Task: estimate the r2SCAN+D4 result for red bronze KMo3O9 (C2/m).
Answer: length of lattice vector a 14.347 Å, unit-cell parameter b 7.653 Å, cell length c 6.376 Å and ∠(a, c) 92.47 deg

Task: estimate the vdW-DF2 result for LaCuOSe (P4/nmm).
Answer: length of lattice vector a 4.181 Å and cell length c 9.218 Å
As measured, it has a = 4.067, c = 8.797 Å (diffraction).

Task: estimate the r2SCANh result for spinel HgCr2S4.
Answer: length of lattice vector a 10.289 Å
In experiments on HgCr2S4 (Fd-3m), a = 10.237 Å (spinel).

Q: What does BLYP give for sodium telluride (Na2Te) (Fm-3m)?
A: The length of lattice vector a is 7.415 Å.
In the lab, Na2Te (Fm-3m) shows a = 7.314 Å (antifluorite).

Task: estimate the r2SCAN+D3 result for layered perovskite Sr2Nb2O7 (Cmc21).
Answer: length of lattice vector a 3.956 Å, unit-cell parameter b 26.676 Å and cell length c 5.713 Å
When Sr2Nb2O7 (Cmc21) is measured, a = 3.933, b = 26.726, c = 5.683 Å (diffraction, on the paper's own axes).

Q: What does PBEsol give for TlSe-type TlInSe2?
A: The length of lattice vector a is 7.985 Å and the cell length c is 6.814 Å.
As measured, it has a = 8.084, c = 6.844 Å (TlSe type, 298 K, X-ray powder diffraction).

Q: What does r2SCAN give for orthorhombic Ag8SnSe6 (remark: it relaxed far from the starting structure)?
A: The length of lattice vector a is 8.057 Å, the unit-cell parameter b is 7.843 Å and the cell length c is 11.028 Å.
Experimentally, it has a = 11.07 Å (β', 298 K, on the paper's own axes).

Q: What does B3LYP give for GdScS3 (Pnma)?
A: The length of lattice vector a is 7.084 Å, the unit-cell parameter b is 9.692 Å and the cell length c is 6.532 Å.
Experimentally, GdScS3 (Pnma) has a = 7.036, b = 9.457, c = 6.383 Å (diffraction, on the paper's own axes).

Task: estimate the PBE result for ErPt2 (Fd-3m).
Answer: length of lattice vector a 7.658 Å
Measurements on it find a = 7.575 Å (diffraction).

Task: estimate the AM05 result for Hf5Sn3 intermetallic (P63/mcm).
Answer: length of lattice vector a 8.338 Å and cell length c 5.648 Å
In experiments on Hf5Sn3 (P63/mcm), a = 8.36, c = 5.71 Å (D8_8).

Task: estimate the PBEsol result for GdIn3 intermetallic (Pm-3m).
Answer: length of lattice vector a 4.581 Å
In experiments on it, a = 4.61 Å (AuCu3 type, X-ray diffraction).

Task: estimate the LAK result for PdPb2 intermetallic (I4/mcm).
Answer: length of lattice vector a 7.193 Å and cell length c 6.153 Å
In experiments on it, a = 6.84, c = 5.82 Å (CuAl2 type (C16)).

Q: What does BLYP give for wurtz-kesterite Li2ZnSnSe4?
A: The length of lattice vector a is 6.928 Å, the unit-cell parameter b is 7.275 Å, the cell length c is 11.011 Å and the ∠(a, c) is 128.93 deg.
When it is measured, a = 6.685, b = 7.03 Å (single crystal, 296 K, single-crystal X-ray diffraction, on the paper's own axes).

Q: What does vdW-DF2 give for α-Mg3Bi2 (P-3m1)?
A: The length of lattice vector a is 4.799 Å and the cell length c is 7.743 Å.
In the lab, it shows a = 4.68 Å (α hP5).

Task: estimate the rVV10 result for CeIr2 intermetallic (Fd-3m).
Answer: length of lattice vector a 7.712 Å
Measurements on it find a = 7.571 Å (C15 Cu2Mg type).

Q: What does LDA give for fluorite-type LaH2 (Fm-3m)?
A: The length of lattice vector a is 5.557 Å.
Measurements on LaH2 (Fm-3m) find a = 5.663 Å.